Computed values

Compound, Symmetry, Case, measured, Functional, Remark, Calculated band gap [eV]
(11-20)-oriented Li₃YAs₂ surface, P-3m1, d_slab = 12.6 Å, -, HSEsol, -, 1.15
(11-20)-oriented V₆WO₁₂ surface, R-3, d_slab = 8.9 Å, -, HSE06, -, 1.72
YIrSi3, I4mm, "(100) surface, 8.3 Å film", -, r²SCAN, -, 0.00
(110)-oriented VMo surface, Pm-3m, d_slab = 10.7 Å, -, HSE06, -, 0.00
Ca₂PtAu, P2₁/m, -, -, HISS, -, 0.00
(010)-oriented CsMgInAs₂ surface, C2/m, d_slab = 8.8 Å, -, MS0, -, 0.89
(001)-oriented K₂NiF₄ surface, I4/mmm, d_slab = 13.0 Å, -, r²SCAN, not the ground state, 2.57
Ga4TeS3, Cm, "sheet, 1 layer", -, HSE06+D3, -, 2.31
MgMoO₄, C2/c, "nanosheet, 1-layer slab", "bulk MgMoO4 (C2/m): band gap = 4.97 eV (single crystal, optical absorption edge)", MGGAC, -, 3.97
KCuTe, -, "film with its surfaces parallel to the (11-20) planes, roughly 11 angstroms thick, using the ordered phase's crystallographic axes", -, PBEsol, -, 1.25
(010)-oriented Li₂NbO₃ surface, C2/m, d_slab = 8.8 Å, -, HSE06, -, 2.39
CaLi₄AsP, P2/m, -, -, CAM-B3LYP, -, 4.35
(100)-oriented Y₂Co₂Ga surface, Cmmm, d_slab = 5.6 Å, -, PBEsol, -, 0.00
Ir2Cu3, R-3m, "(10-11) surface, 4.6 Å film", -, HISS, -, 0.00
(100)-oriented Pt₂CuGa surface, I4/mmm, d_slab = 7.9 Å, -, MS-PBEl, -, 0.00
CsK2Sb, Fm-3m, "(110) surface, 12.1 Å film", "CsK2Sb (cubic, AlCu2Mn type, Fm-3m): band gap = 1.0 eV (p-type)", HSEsol, -, 0.86